Computed values

Within hybrid DFT (HSE06), substitutional B on the Ga site (next to 4 N) in AlGa5N4P2 in R3 (1 in 10) is found to have a theoretical widest gap near the Fermi level of 1.549 eV and a theoretical gap between filled and empty levels of 1.549 eV. Within PET-MAD-S 1.6 (machine-learned potential), Mg6Se2STe3 in P31m is found to have a volume of 29 Å³ per atom. gamma-TeO2 in P212121 was studied in hybrid DFT (HSE06), where its energy of formation equals -0.9 eV per atom. Experiment gives TeO2 (P43212) a formation enthalpy of -322.7 kJ/mol (298.15 K). A neutral Ta vacancy in TaSnSe2 in P63/mmc (32-atom cell, from the pure elements) was studied in optB86b-vdW (remark: doubtful: it includes the strain energy of another functional's geometry), where its defect formation energy equals 3.6 eV. Within DFT (r2SCAN), a neutral Zn-site vacancy in ZnRh3 in P6_3/mmc (24-atom cell, Rh-rich) is found to have a defect formation energy of 2.0 eV. Within SevenNet-0 (machine-learned potential), the neutral Ti self-interstitial in TiZrBa2O6 in Fm-3m (30-atom cell, from the pure elements) is found to have a defect formation energy of 3.9 eV. Within DFT (r2SCAN), Zn3Ta(0001) surface in P6_3/mmc (20.0 Å film) (remark: doubtful) is found to have a density of states within about 0.2 eV of the Fermi level of 0.459 states/eV per atom. Substitutional Mo on the Bi site in BiAlCa2O6 in P2_1/c (1 in 4) was studied in DFT (r2SCAN), where its lattice constant a equals 5.430 Å, its lattice constant b equals 5.553 Å, its lattice constant c equals 9.416 Å, its mean distance from the doped site to its 6 nearest neighbours equals 1.932 Å and its change in volume per atom equals -0.625 %. Al2Mg6Sr in P4/mmm was studied in WC, where its volume equals 24 Å³ per atom. Within DFT (PBEsol), Sr3CaIr2Au2In8 in Cm is found to have a density of states within about 0.4 eV of the Fermi level of 0.467 states/eV per atom and an energy of mixing from Sr2IrAuIn4 and Ca2IrAuIn4 in the Amm2 structure of -0.120 meV/atom. Al4GaFe5 in P4/mmm was studied in DFT (PBEsol), where its elastic constant C13 equals 149.1 GPa, its elastic constant C33 equals 276.6 GPa, its elastic constant C44 equals 151.4 GPa, its largest spin moment on one atom equals 0.806 μB, its Poisson's ratio (Hill average) equals 0.264 and its longitudinal speed of sound in a polycrystal equals 7.125 km/s. Within DFT (r2SCAN), substitutional Ga on the In site (site 3 of 5) in Al2In5P7 in P1 (1 in 10) is found to have a substitution energy of -0.2 eV. Within revM06, AlGaIn2P4 in Pc is found to have a theoretical widest gap near the Fermi level of 3.443 eV and a theoretical gap between filled and empty levels of 3.443 eV. In experiments on Al0.25Ga0.25In0.5P (alloy, F-43m), the band gap is 2.25 eV (disordered alloy, at direct-indirect crossover composition). Within hybrid DFT (HSE06), Rh2MgSi(110) surface in Fm-3m (8.4 Å film) is found to have a density of states within about 0.2 eV of the Fermi level of 0.332 states/eV per atom. RuGeSi in P4/nmm was studied in DFT (PBEsol), where its bulk modulus equals 166 GPa. The neutral La self-interstitial in Lu3Y2LaO9 in Cm (30-atom cell, from the pure elements) was studied in DFT (PBEsol), where its defect formation energy equals 6.0 eV. Within HSEsol, Pd11V(010) surface in Cmmm (17.4 Å film) is found to have a theoretical band gap of 0.0 eV. Within AM05, substitutional Mn on the Cd site (next to 3 S and 3 Se) in Cd4PbS3Se2 in C2/m (1 in 12) (remark: doubtful: it includes the strain energy of another functional's geometry) is found to have a substitution energy of 0.5 eV. Ir4LaSrGe4 in P4/mmm was studied in DFT-LDA, where its density of states within about 0.4 eV of the Fermi level equals 0.392 states/eV per atom. Within DFT (PBEsol), substitutional Al on the C site (next to 2 Ge and 2 Sn) in SnGe5C2 in Cm (1 in 8) (remark: doubtful: it relaxed to a cell whose proportions differ from the given one's by over 8%) is found to have a density of states within about 0.4 eV of the Fermi level of 0.147 states/eV per atom. Substitutional Sb on the Se site (site 2 of 3) in MoZrSe3Te in P3m1 (1 in 12) was studied in rVV10, where its substitution energy equals 1.4 eV. Within DFT-LDA, substitutional Pb on the Sb site in AgSrBaSb in F-43m (1 in 8) is found to have a theoretical gap between filled and empty levels of 0.000 eV. A neutral Zn-site vacancy (next to 4 S) in ZnCd2S2Se in R3 (48-atom cell, from the pure elements) was studied in MACE-MPA-0 (machine-learned potential), where its defect formation energy equals 2.3 eV. Hg2TeBr3 in P2_1/c was studied in DD-RSH-CAM, where its theoretical widest gap near the Fermi level equals 3.095 eV and its theoretical gap between filled and empty levels equals 3.095 eV. In the lab, it shows a band gap of 2.03 eV (optical absorption edge).